Computed values

LiSrAl3N4 (strontium lithium aluminum nitride) (P-1) / r2SCAN+rVV10 / cell volume per atom: 11.4 Å³ per atom
CoGa3 (P42/mnm) / optB88-vdW / cell volume per atom: 15.9 Å³ per atom [lab value: volume 15.64 Å³/atom (diffraction)]
double perovskite Ba2EuSbO6 / r2SCAN+D4 / Eu spin moment: 5.89 μ_B
L21 Fe2MnSi / r2SCAN+rVV10 / heat of formation: -0.21 eV per atom
cubic Y2O3 (Ia-3) / PBE+D3 / heat of formation: -3.66 eV per atom [lab value: formation enthalpy -1905.3 kJ/mol (298 K)]
half-Heusler ZrCoSb (F-43m) / r2SCAN0 / c33: 326 GPa / c44: 81.2 GPa / c66: 81.2 GPa
Cu2MgSiS4 (Pmn21) / HSE06+D3 / cell volume per atom: 18.2 Å³ per atom [lab value: volume 18.83 Å³/atom (293 K, diffraction)]
inverse spinel triiron tetraoxide / BLYP / c33: 218 GPa / c44: 65.4 GPa / c66: 65.4 GPa [lab value: C44 97.1 GPa (magnetite, single crystal, 298 K)]
Gd4GaSbS9 (Aea2) / PBE0 / cell length a: 13.581 Å / unit-cell edge length b: 13.976 Å / c-axis lattice parameter: 14.255 Å [lab value: a = 13.573, b = 13.896, c = 14.098 Å (293 K, diffraction, on the paper's own axes)]
C14 GdRu2 / r²SCAN / Gd spin moment: 7.17 μ_B / Ru spin moment: 0.67 μ_B
rock-salt TiN (Fm-3m) / RPBE / long-wavelength transverse optical (TO) phonon frequency: 488 cm⁻¹
Rb4Ge(P2S6)2 (C2/c) / r²SCAN / cell volume per atom: 28.6 Å³ per atom [lab value: volume 27.35 Å³/atom (293 K, diffraction)]
defect chalcopyrite mercury gallium sulfide (I-4), at the r²SCAN equilibrium geometry / DD-r2SCANH with spin-orbit coupling / computed minimum vertical gap between the valence and conduction bands: 3.01 eV [lab value: smallest direct gap 2.84 eV]
InVO4 (Cmcm) / vdW-DF2 / computed minimum vertical gap between the valence and conduction bands: 2.75 eV
full-Heusler Co2FeGa / PBEsol / heat of formation: -0.23 eV per atom [lab value: formation enthalpy -103.2 kJ/mol (powder, 298 K, high-temperature direct synthesis calorimetry)]
Cd4P2I3 (Pbca), based on the r²SCAN-rVV10 crystal structure / HSE06 / computed bandgap energy: 2.37 eV
LuNiSi3 (Cmmm) / MS2 / cell volume per atom: 15.5 Å³ per atom
NaI (sodium iodide) (Fm-3m) / RPBE / heat of formation: -1.27 eV per atom [lab value: formation enthalpy -288 kJ/mol (298 K)]
hcp yttrium (P63/mmc) / vdW-DF3-opt2 / compression modulus: 43 GPa [lab value: bulk modulus 41.2 GPa (hexagonal)]
Cs2Hg3I8 (Cm), on the r2SCAN+rVV10 structure / G₀W₀@PBE / computed minimum vertical gap between the valence and conduction bands: 3.02 eV
cadmium silicon diphosphide chalcopyrite / HSE06+D3 / cell volume per atom: 20.5 Å³ per atom
monticellite (calcium magnesium orthosilicate) / PBE+D3 / c33: 221 GPa / c44: 60.6 GPa / c66: 49.0 GPa
hafnium tin carbide MAX phase (P63/mmc) / r²SCAN / isotropic shear modulus: 95.5 GPa / Young's modulus (isotropic average): 237 GPa / isotropic Poisson's ratio: 0.239 / c11: 265 GPa / c12: 72.9 GPa / c13: 103 GPa [lab value: Young's modulus 237 GPa (211 MAX phase)]
CaTe2O5 (P21/c) / LDA / static relative permittivity: 13.3 [lab value: CaTe2O5 (phase not stated): static permittivity 19.3 (ceramic, at 10 GHz)]
Ba2YInSe5 (Cmc21), based on the r²SCAN-rVV10 crystal structure / G₀W₀@HSE06 / computed bandgap energy: 2.69 eV [lab value: band gap 2.31 eV (powder, diffuse reflectance)]
calcite-type cadmium(II) carbonate / r²SCAN / cohesive energy: 4.95 eV per atom
chalcopyrite copper gallium ditelluride, based on the r²SCAN-rVV10 crystal structure / B3LYP / computed minimum vertical gap between the valence and conduction bands: 1.57 eV [lab value: band gap 1.24 eV (chalcopyrite, direct)]
cubic perovskite TlMnCl3 (Pm-3m) / revTPSS / heat of formation: -1.08 eV per atom
KY(TeO3)2 (Pnma) / r2SCAN+rVV10 / heat of formation: -2.08 eV per atom
tetragonal lanthanum oxide chloride, at the r²SCAN equilibrium geometry / B3LYP / computed minimum vertical gap between the valence and conduction bands: 6.09 eV
HgSb4S8 (C2/c) / HSE06+D3 / cell length a: 20.939 Å / unit-cell edge length b: 3.889 Å / c-axis lattice parameter: 29.900 Å / lattice parameter β: 104.28 degrees
B19 TiPt / r2SCAN+D4 / cell length a: 4.584 Å / unit-cell edge length b: 2.768 Å / c-axis lattice parameter: 4.841 Å [lab value: a = 4.59 Å (powder, X-ray diffraction, on the paper's own axes)]